Formula; Symmetry; Case; Theory; Remark; Theoretical energy band gap [eV]; measured
ordered LiCd₀.₅Zn₀.₅F₃; R3; (112̄0) biaxial strain, ε = -1%; HSE06@PBE; -; 6.3; -
SrGeCl4; P4/nmm; on the lattice of BaGeCl4; optB88-vdW; -; 3.1; -
anhydrite (anhydrous calcium sulfate); Cmcm; (100) biaxial strain, ε = +0.5%; HSE06@PBE; -; 8.1; -
ZrP₂S₆; Fdd2; +2.4% biaxial (100) strain at constant perpendicular cell length; PBEsol; -; 2.0; -
LaH₂F; P6/mmm; uniaxial strain ∥ [112̄0]: +1%; PBEsol; -; 2.3; -
MgPbF₆; P4/mmm; 3 GPa; PW91; -; 0.0; -
Sn₃Si₄C₅Ge₂; Cm; 1.5 GPa; SCAN; -; 0.0; -
YAl₃N₄; Cmmm; +3% biaxial (001) strain at constant perpendicular cell length; GW (G0W0@PBE); -; 2.7; -
Cd3Sb2; Pn-3m; -; PBE+D4; -; 0.0; -
SrZrO3; Imma; -0.8% biaxial strain in the (001) plane; HSE06@PBE; -; 5.4; -
silver sesquioxide; Pn3̄m; -; TPSS; -; 0.0; -
CoAsO₃; R3c; -; revPBE; doubtful: the gap is so narrow that the bands may be crossed or inverted; 0.1; -
NbWS₄; P6̄m2; uniaxial strain ∥ [112̄0]: +1%; PBE+D3(BJ); -; 0.0; -
Mg₃PAs; Pmm2; (010) biaxial strain, ε = -1.5%; GW (G0W0@PBE); -; 1.9; -
CuNiSe2; P3m1; -2% biaxial strain in the (0001) plane; PBEsol; -; 0.0; -
WTaS₄; P6̄m2; -; PBE; -; 0.0; -
cubic germanium(II) telluride; Fm3̄m; -; MS2; doubtful: the gap is so narrow that the bands may be crossed or inverted; 0.1; GeTe (distorted rock salt, R3m): band gap 0.6 eV
HfSSe; Pm; (001) biaxial strain, ε = -1%; PBEsol; doubtful: the gap is so narrow that the bands may be crossed or inverted; 0.1; -
ordered In₀.₃₇₅Ga₀.₃₇₅Al₀.₂₅N; Cm; (100) biaxial strain, ε = +3%; PBE0+D3(BJ)-ATM; -; 2.5; -
Ti₃MoAl₈; Amm2; uniaxial strain ∥ [100]: +1.5%; r²SCAN; -; 0.0; -
Pb₃S₂Se; P3̄m1; -; WC; -; 0.3; -
BCT-zinc monoxide; -; -; revPBE; -; 0.9; ZnO (adamantine, P63mc): band gap 3.3 eV (300 K)
ordered GaSe₀.₂₅S₀.₇₅; P3m1; uniaxial strain ∥ [11̄00]: +2.4%; LDA; -; 0.9; -
stannite copper zinc tin selenide; -; +1.5% biaxial (100) strain at constant perpendicular cell length; HSEsol; -; 0.3; unstrained Cu2ZnSnSe4 (I-4): band gap 1.0 eV